[r2SCAN] Cu3Ag5 (Amm2), under uniaxial strain of -0.8% in the [010] direction: volume per atom = 15.1 Å3/atom
[WC] magnesium orthogermanate (Fd-3m), at a pressure of 7.5 GPa: volume per atom = 9.9 Å3/atom; vs observed: Mg2GeO4 (Fd-3m) at ambient pressure: volume = 10.01 Å³/atom (diffraction)